Simulation summary

bismuth iodide (P-31m, trigonal) by PBE+D3(BJ) (remark: without LO-TO splitting) -> highest zone-center phonon 137 cm⁻¹
As1 F1 P1 Sb2 (C2/m, monoclinic), +2% (001) biaxial strain by DFT-LDA -> density of states within about 0.2 eV of the Fermi level 0.185 states/eV per atom, energy relative to the unstrained cell 4.144 meV/atom, mean in-plane stress, positive in tension 1.517 GPa
Fe1 Nb1 S4 (P-6m2, hexagonal), +3% (0001) biaxial strain by vdW-DF2 -> density of states within about 0.2 eV of the Fermi level 0.764 states/eV per atom, spin polarisation near the Fermi level -25.11 %, largest spin moment on one atom 1.757 μB
Al2 Cu3 O6 Sc1 (C2/m, monoclinic) by DFT (PBEsol) -> electron effective mass 0.68 electron masses
Mo1 S3 Se1 Ta1 (P-3m1, trigonal) by PBE+D3(BJ) -> density of states within about 0.4 eV of the Fermi level 0.333 states/eV per atom
As1 La1 P2 (C2/m, monoclinic), +3% (010) biaxial strain by r2SCAN meta-GGA -> density of states within about 0.2 eV of the Fermi level 0.449 states/eV per atom, energy relative to the unstrained cell 15.24 meV/atom, mean in-plane stress, positive in tension 3.718 GPa
tungsten disulphide, sheet by r2SCAN meta-GGA -> density of states within about 0.2 eV of the Fermi level 0.352 states/eV per atom, mean in-plane Young's modulus of the sheet 110.2 N/m
Al1 Ga4 P5 (I-4m2, tetragonal) by DFT (PBE) -> lowest optical phonon at the zone centre (negative if imaginary) 76.67 cm⁻¹, mean electronic relative permittivity 10.05, long-wavelength refractive index (mean over directions) 3.171
WC-type molybdenum mononitride (P-6m2, hexagonal) by SCAN -> volume 10.1 Å³ per atom; vs measured: MoN (P63mc): volume = 10.01 Å³/atom (diffraction)
tetrapalladium sulfide (P-421c, tetragonal) by SCAN -> density of states within about 0.2 eV of the Fermi level 0.507 states/eV per atom
SnSeTe (P3m1) by DFT-LDA -> density of states within about 0.2 eV of the Fermi level 0.492 states/eV per atom, mean Fermi velocity 6.113 10⁵ m/s
Ni1 Pd3 Pt4 Si8 (Pm, monoclinic), +1% (001) biaxial strain by DFT (PBEsol) (remark: doubtful) -> energy relative to the unstrained cell 2.607 meV/atom
γ-titanium monohydride (P42/mmc, tetragonal) by PET-OMAD-S (machine-learned potential) (remark: without LO-TO splitting) -> highest zone-center phonon 1399 cm⁻¹
osbornite (titanium mononitride), +1% (110) biaxial strain by DFT (PBE) -> volume 9.8 Å³ per atom; vs measured: unstrained TiN (Fm-3m): volume = 9.51 Å³/atom (diffraction)
Ge3 Ir4 Ni2 (Amm2, orthorhombic) by PET-OMat-S (machine-learned potential) -> shear modulus (Hill average) 40.65 GPa, Young's modulus (Hill average) 114.7 GPa
Ba2MnFeO6 (P4/mmm) by MACE-MPA-0 (machine-learned potential) -> volume 13.0 Å³ per atom
Al2 Ga3 N6 Sc1 (P31m, trigonal) by PET-OMat-S (machine-learned potential) -> shear modulus (Hill average) 92.46 GPa, Young's modulus (Hill average) 234.6 GPa, elastic constant C11 306.9 GPa, elastic constant C12 121.3 GPa, elastic constant C13 94.67 GPa, elastic constant C33 289.0 GPa
ZrMoO5 (Pm), -0.5% biaxial strain in the (010) plane by DFT (PBE) (remark: doubtful: the k-points may have missed a band edge, or a crossing of bands) -> electron effective mass 0.77 electron masses
Al1 Ga2 In2 Sb5 (R3m, rhombohedral) by MACE-MPA-0+D3(BJ) (machine-learned potential) (remark: without LO-TO splitting) -> highest zone-center phonon 292 cm⁻¹
Bi1 Fe2 O6 Ru1 (R3, rhombohedral), +3.6% shear, axes [0001] and [1-100] by DFT (PBE) -> density of states within about 0.2 eV of the Fermi level 0.487 states/eV per atom, spin polarisation near the Fermi level -85.99 %, largest spin moment on one atom 3.622 μB, energy relative to the unstrained cell 0.552 meV/atom, shear stress 0.943 GPa
Al2 I2 P2 Zn1 (R3m, rhombohedral) by DFT-LDA -> density of states within about 0.4 eV of the Fermi level 0.314 states/eV per atom
BaSrRu2O6 (Imm2), -0.8% biaxial strain in the (001) plane by DFT (PBE) -> longest distance from Sr to its first shell of neighbours 3.189 Å, strain normal to the (001) plane 0.678 %
Nb1 O4 V1 (Cmmm, orthorhombic), constrained to the TaNbO4 lattice by DFT (PBEsol) -> mean distance to the nearest neighbour 2.001 Å, mean distance from the V site to its 6 nearest neighbours 2.025 Å
Cr1 N2 Ta1 (P4/mmm, tetragonal), +1.5% (001) biaxial strain by DFT-LDA -> magnetic moment 0.56 μB per atom
Cd2Zn2Se2TeS (P3) by DFT (PBEsol) -> volume 25.5 Å³ per atom
magnesium telluride (P63/mmc, hexagonal) by PBE+D3(BJ) -> calculated band gap 0.65 eV; vs measured: MgTe (phase not stated): band gap = 3.49 eV
Co6 Fe1 Pt1 (P4/mmm, tetragonal) by revPBE -> density of states within about 0.2 eV of the Fermi level 1.138 states/eV per atom, spin polarisation near the Fermi level -66.27 %, largest spin moment on one atom 2.522 μB
Ir3 La1 (R-3m, rhombohedral) by PET-OMat-S (machine-learned potential) -> volume 18.8 Å³ per atom
Ta2WC3 (I4/mmm) by DFT (PBE) -> volume 11.0 Å³ per atom
C2 Nb1 Ta1 (C2/m, monoclinic), C2/m ordering by PET-MAD-S 1.6 (machine-learned potential) -> shear modulus (Hill average) 134.1 GPa, Young's modulus (Hill average) 338.1 GPa, highest zone-centre vibration of the computed cell 625.2 cm⁻¹, energy relative to the Cm order -1.040 meV/atom
Co1 Si4 Ti3 (Pm, monoclinic) by MACE-MPA-0 (machine-learned potential) (remark: without LO-TO splitting) -> highest zone-center phonon 412 cm⁻¹
Ca1 Na2 O4 Zr1 (P-1, triclinic) by MACE-MPA-0+D3(BJ) (machine-learned potential) -> shear modulus (Hill average) 60.17 GPa, Young's modulus (Hill average) 147.3 GPa, highest zone-centre vibration of the computed cell 600.2 cm⁻¹, energy relative to the C2/m order -11.66 meV/atom